First-principles data

* ScInAlN3 (P-3m1), O substituting for N (next to 6 In), 1 in 24: DFT (PBE) theoretical largest energy gap near the Fermi level 0.975 eV, theoretical energy separation between the highest filled and lowest empty states 0.000 eV
* Cu2 O1 (Pn-3m, no. 224): HSE06 hybrid DFT theoretical largest energy gap near the Fermi level 2.042 eV, theoretical energy separation between the highest filled and lowest empty states 2.042 eV [experiment: band gap 2.17 eV]
* Ag1 As1 K2 (Cmcm, no. 63), substitutional Sr on the K site, 1 in every 16 substituted: DFT (PBE) theoretical largest energy gap near the Fermi level 0.959 eV, theoretical energy separation between the highest filled and lowest empty states 0.000 eV
* In1 Sb1 Se1 Te2, sheet: HSE06 hybrid DFT theoretical largest energy gap near the Fermi level 1.092 eV, theoretical energy separation between the highest filled and lowest empty states 1.092 eV
* Al2 Ga1 N3 (Cm, no. 8), substitutional Ge on the Ga site (site 1 of 2), 1 in every 6 substituted: DFT (PBEsol) theoretical largest energy gap near the Fermi level 3.045 eV, theoretical energy separation between the highest filled and lowest empty states 0.000 eV [experiment: Al2 Ga1 N3 (alloy, P63mc): band gap 4.87 eV (film, optical transmittance and reflectance)]
* Si2N2O (Cmc21), Sb substituting for Si, 1 in 12: r2SCAN meta-GGA theoretical largest energy gap near the Fermi level 2.189 eV, theoretical energy separation between the highest filled and lowest empty states 0.942 eV
* ordered Hf₀.₂₅Ti₀.₇₅O₂ (Pm, no. 6): DFT (PBE) theoretical largest energy gap near the Fermi level 2.827 eV, theoretical energy separation between the highest filled and lowest empty states 2.827 eV
* ordered Mg₀.₂Zn₀.₈O (Cm, no. 8): PBE+D3(BJ) theoretical largest energy gap near the Fermi level 1.141 eV, theoretical energy separation between the highest filled and lowest empty states 1.141 eV [experiment: Mg0.2Zn0.8O (wurtzite, P63mc): band gap 3.58 eV (film, 300 K, UV-Vis transmittance and reflectance)]
* ordered Ge₀.₂₅Si₀.₇₅O₂ (C2, no. 5), substitutional Sb on the Si site (site 1 of 2), 1 in every 12 substituted: HSE06 hybrid DFT theoretical largest energy gap near the Fermi level 2.349 eV, theoretical energy separation between the highest filled and lowest empty states 2.129 eV, M_tot per cell 1 Bohr magnetons, maximum site-projected spin moment 0.203 Bohr magnetons
* LaNbO4 (I41/a), neutral Nb interstitial, 24-atom cell: MS2 theoretical largest energy gap near the Fermi level 2.484 eV, theoretical energy separation between the highest filled and lowest empty states 0.473 eV [experiment: undoped LaNbO4 (monoclinic fergusonite, C2/c): band gap 4.35 eV (powder, UV-vis diffuse reflectance)]
* Cd1 Se4 Y2 (I4₁/amd, no. 141), substitutional S on the Se site, 1 in every 16 substituted: DFT-LDA theoretical largest energy gap near the Fermi level 0.362 eV, theoretical energy separation between the highest filled and lowest empty states 0.362 eV
* Ga2 Mg1 O4 (I4₁/amd, no. 141): PBE+D3(BJ) theoretical largest energy gap near the Fermi level 3.026 eV, theoretical energy separation between the highest filled and lowest empty states 3.026 eV
* Al1 Br4 Li1 (Cmmm, no. 65), neutral Li-on-Al antisite defect, simulation box of 48 atoms: DFT (PBEsol) (remark: doubtful: the moment doesn't fit the electron count, so bands are partly filled on this k-mesh) theoretical largest energy gap near the Fermi level 2.571 eV, theoretical energy separation between the highest filled and lowest empty states 0.000 eV
* rock-salt CsF: vdW-DF-cx theoretical largest energy gap near the Fermi level 5.524 eV, theoretical energy separation between the highest filled and lowest empty states 5.524 eV [experiment: band gap 9.8 eV (NaCl structure)]
* zinc-blende AlP (F-43m, no. 216): PBE0 theoretical largest energy gap near the Fermi level 2.985 eV, theoretical energy separation between the highest filled and lowest empty states 2.985 eV [experiment: band gap 2.45 eV (zincblende, 298 K, indirect)]
* Ag2 Cl5 Na3 (Immm, no. 71), neutral Ag vacancy, simulation box of 30 atoms: r2SCAN meta-GGA theoretical largest energy gap near the Fermi level 3.003 eV, theoretical energy separation between the highest filled and lowest empty states 0.000 eV